Ni4BeSi in P4/mmm
functional: r2SCAN
volume: 9.8 Å3/atom

KTaS2 in P6_3/mmc
functional: r2SCAN
volume: 19.8 Å3/atom

rock-salt lutetium nitride
functional: HSE06
volume: 13.4 Å3/atom
expt.: volume = 13.53 Å³/atom (diffraction)

MgCdZnAs2 in I4_1/acd
functional: r2SCAN+rVV10
volume: 23.0 Å3/atom

BaFe2N2 in C2/c
functional: r2SCAN
volume: 15.7 Å3/atom

Cu3PSe3S in Cm
functional: HSE06
volume: 20.0 Å3/atom

LiGaO2 in Cm
functional: HSE06
volume: 10.7 Å3/atom
expt.: LiGaO2 (Pna21): volume = 10.75 Å³/atom (diffraction)

Pd2Be17 in P-6m2
functional: r2SCAN
volume: 8.7 Å3/atom

(S4)(S6)(As4O6)2 in Cm
functional: HSE06+D3
volume: 20.3 Å3/atom

ZrSnSi2Se6 in P312
functional: r2SCAN+rVV10
volume: 26.3 Å3/atom

PoS2 in R-3m
functional: r2SCAN+D4
volume: 26.8 Å3/atom

La3Ga5O12 in C2
functional: HSE06
volume: 14.1 Å3/atom